DFT (PBE) run on O4 Ta1 V1 in Cmmm, in the CrTaO₄ lattice finished: calculated electronic band gap = 0.0 eV
DFT (r2SCAN) run on sulvanite Cu₃NbSe₄ finished: εs = 7
DFT (PBEsol) run on Pb2CrReO6 in Fm-3m (remark: doubtful) finished: density of states within about 0.2 eV of the Fermi energy = 0.232 states/eV per atom, spin polarisation of the electronic states near the Fermi level = -97.93 %, maximum site-projected spin moment = 2.295 μB
DFT (PBE) run on S2 Se4 Sn3, 2D sheet, uniaxial strain εyy = +1%, y in-plane and ⊥ shortest lattice vector finished: ionization potential = 6.3 eV
DFT (PBE) run on P1 Ta1 in P6̄m2, under biaxial strain of -2.25% in the (112̄0) plane, other dimensions fixed finished: calculated electronic band gap = 0.0 eV; vs observed: unstrained P1 Ta1 (I41md): band gap = 0 eV (metallic, no gap)
DFT (PBE) run on Co1 Fe1 Ni1 in I4mm, at 12 gigapascals finished: magnetic moment per atom = 1.6 μ_B/atom; vs observed: Fe0.3333Co0.3333Ni0.3333 (alloy, Fm-3m) at ambient pressure: saturation moment per atom = 1.7 μB (5 K, SQUID magnetometry)
hybrid DFT (HSE06) run on O6 Pb2 Sn1 Ti1 in P4/mmm, at 12 gigapascals finished: calculated electronic band gap = 3.8 eV
PET-OMAD-S+D3(BJ) (machine-learned potential) run on Hf1 Pt1 S2 Se2 in Pm finished: E_form = -0.9 eV per atom
optB88-vdW run on As1 Ga1 In1 P1 in P3m1, at 4 gigapascals finished: volume = 24 Å^3/atom
DFT (PBE) run on Al1 As1 Bi1 In1 in P3m1 finished: E_form = 0.0 eV per atom
PET-OMat-S (machine-learned potential) run on Bi1 Ca2 Nb1 O6 in P4/mmm finished: volume = 15 Å^3/atom
DFT (PBEsol) run on Mg1 O2 Sn1 in Imma, ordered Imm2 structure finished: calculated electronic band gap = 1.7 eV
DFT (PBEsol) run on C5 Nb2 Ta3 in C2/m, under biaxial strain of +2% in the (001) plane, other dimensions fixed finished: density of states within about 0.2 eV of the Fermi energy = 0.341 states/eV per atom, energy relative to the unstrained structure = 21.35 meV atom⁻¹, mean biaxial stress (tension positive) = 14.98 GPa
SevenNet-l3i5+D3(BJ) (machine-learned potential) run on Cd1 O4 Zn3 in Amm2 finished: softest optical mode frequency at q = 0 (negative if unstable) = 57.23 cm⁻¹
SCAN run on ScGaB2N4 in P-42m, -0.8% uniaxial strain along [110] finished: calculated electronic band gap = 2.7 eV
hybrid DFT (HSE06) run on Hf1 O6 Pb1 Sr1 Zr1 in I4̄ finished: calculated electronic band gap = 4.6 eV
DFT (PBEsol) run on In1 N2 Sc1 in P3m1 finished: εs = 13
DFT (PBEsol) run on Nb1 O5 P1 in C2/c finished: volume = 13 Å^3/atom; vs observed: Nb1 O5 P1 (P4/n): volume = 11.97 Å³/atom (diffraction)
DFT (PBEsol) run on K2 O2 Pb1 in Immm (remark: doubtful: the gap is so narrow that the bands may be crossed or inverted) finished: calculated electronic band gap = 0.0 eV
DFT (PBE) run on Rb4VS4 in P-43m finished: E_form = -1.0 eV per atom
DFT-LDA run on Na3AgO in Pm-3m, -1.6% biaxial strain in the (001) plane finished: calculated minimum vertical band gap = 0.545 eV
PBE+D3(BJ) run on Br1 Cl1 N2 Ti2 in Pmm2, (001) in-plane biaxial strain of +1.5% finished: cell parameter a = 3.347 angstrom, b-axis length = 3.988 angstrom, cell length c = 7.908 angstrom, density = 3.761 g/cm³, average nearest-neighbor distance = 2.182 angstrom, minimum first-shell coordination distance d_min of N = 2.005 angstrom
WC run on Ga1 Nb2 O8 Sc1 in C222 (remark: doubtful) finished: conduction-band effective mass = 0.47 m₀
DFT (PBE) run on wurtzite ZnTe in P63mc finished: volume = 30 Å^3/atom; vs observed: volume = 27.59 Å³/atom (diffraction)
DFT (PBEsol) run on Hg1 Pb1 S1 Se1 in P3m1 (remark: doubtful) finished: directionally averaged hole effective mass (harmonic mean) = 0.805 m₀
PET-OMAD-S (machine-learned potential) run on Ca4 O8 Pb1 Sn1 in P2/m, under biaxial strain of -3% in the (100) plane, other dimensions fixed finished: energy relative to the unstrained structure = 22.05 meV atom⁻¹, mean biaxial stress (tension positive) = -9.488 GPa
LDA (VWN) run on Cd1 Li3 in Fm3̄m, in the Li₃Pt lattice finished: density of states within about 0.2 eV of the Fermi energy = 0.385 states/eV per atom, Fermi-surface average of vF = 8.379 10⁵ m/s
SevenNet-l3i5+D3(BJ) (machine-learned potential) run on Ga6 S5 Se1 in Cm finished: E_form = -0.7 eV per atom
DFT (PBEsol) run on As3 In4 P1 in R3m, uniaxially strained by +2.4% along [112̄0] finished: volume = 28 Å^3/atom
MACE-MPA-0 (machine-learned potential) run on C1 O8 Si3 in Cmmm finished: softest optical mode frequency at q = 0 (negative if unstable) = -713.1 cm⁻¹
PET-OMat-S (machine-learned potential) run on Hg1 Mn3 S1 Te3 in P3m1 finished: volume = 31 Å^3/atom
DFT (r2SCAN) run on Hg2 Pb1 S5 Zn2 in Imm2 finished: density = 6.123 g/cm³, average nearest-neighbor distance = 2.443 angstrom, cell parameter a = 4.031 angstrom, b-axis length = 22.25 angstrom, cell length c = 5.441 angstrom, avg. NN distance at the Pb site (4 neighbors) = 2.825 angstrom